spinel copper cobaltite, +0.8% biaxial strain in the (001) plane / DFT (PBE) / net magnetic moment μ 0.14 μB/atom
cubic Nb$_4$AlTe$_8$ in #216, +3% biaxial strain in the (111) plane / PET-OMAD-S (machine-learned potential) / V/N 27.1 Å³/atom
orthorhombic WMoN$_2$ in #51 / DFT (PBEsol) (remark: doubtful: the cells may differ in a second way, such as a distortion that only some of them made, so their differences needn't come from the stated change) / electronic density of states near the Fermi level (within about 0.4 eV) 0.445 states/eV per atom / relative energy vs. Cm ordering 6.837 meV atom⁻¹
orthorhombic CoNiGeSi in #25 / SCAN / V/N 11.7 Å³/atom
monoclinic Ge$_4$SSe$_3$ in #6 / rev-vdW-DF2 / electron effective mass m* 0.24 mₑ
tetragonal SiGe in #119, at 2 GPa / r2SCAN meta-GGA / ρ 5.058 g/cm3 / mean NN distance 2.560 angstrom / shortest Si nearest-neighbor distance 2.560 angstrom
trigonal CoNi$_5$O$_6$ in #164 / rigid-ion Morse (force field) (remark: without LO-TO splitting) / maximum zone-center phonon frequency (no LO-TO splitting) 717 cm-1
trigonal BaP$_2$V$_2$O$_8$ in #147 / r2SCAN meta-GGA / net magnetic moment μ 0.00 μB/atom
tetragonal FeCu in #123 / WC / formation energy 0.08 eV/atom; vs observed: FeCu (alloy, Fm-3m): formation enthalpy 25.99 kJ/mol (DSC heat of decomposition into Fe and Cu)
rhombohedral BiSbSe$_3$ in #160 / r2SCAN+rVV10 / V/N 28.1 Å³/atom
rhombohedral ScAlN$_2$ in #166 / PET-MAD-S 1.6+D3(BJ) (machine-learned potential) / V/N 9.6 Å³/atom
rhombohedral NiMn$_2$SnO$_6$ in #146, +3% biaxial strain in the (0001) plane / DFT (PBE) / V/N 11.1 Å³/atom
InSbTe$_2$Se, 2D sheet / DFT (PBE) / theoretical smallest direct gap 0.887 eV
Cu2GaAlO4 in P-3m1, +2% biaxial strain in the (0001) plane / DFT (PBEsol) / (0001) out-of-plane strain -0.759 %
SiO2 in P6222, -0.8% biaxial strain in the (11-20) plane / non-SCC DFTB (tight binding) / strain energy 1.123 meV atom⁻¹ / mean in-plane normal stress in the tension-positive convention -1.728 GPa
L12 Ni$_3$Pt in #221 / r2SCAN meta-GGA / electronic density of states near the Fermi level (within about 0.2 eV) 1.236 states/eV per atom / spin polarization near the Fermi level -76.47 % / largest local spin magnetic moment μ$_{spin}$ 0.805 μ_B
orthorhombic Y$_2$Co$_3$P$_4$ in #72 / DFT (PBE) / cell parameter a 9.315 angstrom / unit cell dimension b 10.88 angstrom / c lattice constant 5.372 angstrom
trigonal Ge$_3$Si in #156 / DFT-LDA / lowest zone-center optical phonon frequency (negative if imaginary) 53.50 cm-1
monoclinic Co$_3$NiCu$_2$ in #8, +2% uniaxial strain along [010] / DFT (PBEsol) / net magnetic moment μ 0.93 μB/atom
CdZn3O4 in P-43m / SevenNet-0 (machine-learned potential) / V/N 13.5 Å³/atom
rhombohedral Si$_7$C$_4$Ge$_3$ in #160 / rev-vdW-DF2 / V/N 14.4 Å³/atom
Cs2RuCl6 in Fm-3m, cubic, +1.5% uniaxial deformation along [001], cell otherwise fixed / DFT (PBEsol) / largest local spin magnetic moment μ$_{spin}$ 1.375 μ_B / strain energy -0.041 meV atom⁻¹ / longitudinal stress in uniaxial tension (+) or compression (−) 0.282 GPa
orthorhombic manganese(II) selenate (MnSeO$_4$) in #63, no spin / r2SCAN meta-GGA / energy relative to the FM-initialized state 1621 meV per Mn atom
rhombohedral CrWN$_2$ in #166 / DFT (PBEsol) (remark: not the ground state) / V/N 9.3 Å³/atom